DFT results

Zr5MnSb3 (P-62m) / r2SCAN / E_form: -0.66 eV/atom
Li2SnS3 (C2/c) / r2SCAN / volume per atom: 18.2 A^3/atom [lab value: volume = 18.06 Å³/atom (296 K, diffraction)]
Cs₂LiGaF₆ (P3̄m1) / r²SCAN+rVV10 / shear modulus G: 15 GPa / Young's modulus: 40 GPa
Pd₃HgSn₈ (Pm3̄m) / r2SCAN / E_form: -0.17 eV/atom
Mn3Fe (P4/mmm) / r2SCAN / volumetric mass density: 7.00 g cm⁻³ / E_compound − E_competing phases: 49 meV per atom / E_coh per atom: 3.54 eV/atom / N(EF): 0.44 per eV per atom
CsBa₂I₅ (Cmcm) / PBE / volume per atom: 66.2 A^3/atom
CoAlVO₄ (Imma) / r2SCAN / total magnetic moment per atom: 0.14 μ_B/atom
AgCuB₂S₄ (I4̄) / r²SCANh / calculated minimum vertical gap between the valence and conduction bands: 2.92 eV / volumetric mass density: 4.41 g cm⁻³ / E_compound − E_competing phases: 56 meV per atom